Calculated properties

orthorhombic TiNbAl₂ (space group #65) was studied in MACE-MPA-0 (machine-learned potential) (remark: without LO-TO splitting), where its ω_max(Γ) equals 286 cm-1.

Within PET-OMAD-S (machine-learned potential), cubic LiMg₂Pt (space group #225) (under biaxial strain of -1% in the (001) plane) (remark: without LO-TO splitting) is found to have an ω_max(Γ) of 366 cm-1.

Within DFT-PBEsol, rhombohedral BAlAsSb (space group #160) (remark: without LO-TO splitting) is found to have an ω_max(Γ) of 601 cm-1.

hexagonal Ge₅Sn (space group #189) was studied in DFT (LDA) (remark: without LO-TO splitting), where its ω_max(Γ) equals 287 cm-1.

trigonal ordered Mg₀.₇₅Zn₀.₂₅Se (space group #156) was studied in PET-OMAD-S (machine-learned potential) (remark: without LO-TO splitting), where its ω_max(Γ) equals 315 cm-1.

Within DFT-PBEsol, Ga2AlN3 (space group P3m1) (+1% biaxial strain in the (0001) plane) (remark: without LO-TO splitting) is found to have an ω_max(Γ) of 738 cm-1.

monoclinic nickel diarsenide (space group #15) (uniaxial strain ε = +2% along [001]) was studied in DFT-PBEsol (remark: without LO-TO splitting), where its ω_max(Γ) equals 311 cm-1.

alpha-titanium (space group #194) was studied in SevenNet-l3i5 (machine-learned potential) (remark: without LO-TO splitting), where its ω_max(Γ) equals 111 cm-1.

Within DFT-PBEsol, beta-tin (space group #141) (uniaxial strain ε = -2.4% along [110]) (remark: without LO-TO splitting) is found to have an ω_max(Γ) of 137 cm-1. In the lab, unstrained Sn (beta-Sn, body-centred tetragonal, I41/amd) shows a highest zone-centre phonon of 125.1 cm⁻¹ (300 K, Raman scattering).

Within DFT-PBEsol, tetragonal RuCuAl₂ (space group #123) (remark: without LO-TO splitting) is found to have an ω_max(Γ) of 420 cm-1.

trigonal titanium dioxide (space group #154) (under biaxial strain of +1.6% in the (0001) plane) was studied in Buckingham (force field) (remark: without LO-TO splitting), where its ω_max(Γ) equals 912 cm-1. Measurements on unstrained TiO2 (rutile, P42/mnm) find a highest zone-centre phonon of 826 cm⁻¹ (Raman).

Within PET-MAD-S 1.6 (machine-learned potential), a 2D sheet of zinc indium sulfide (in-plane εxx = εyy = -1.2%) (remark: without LO-TO splitting) is found to have an ω_max(Γ) of 391 cm-1.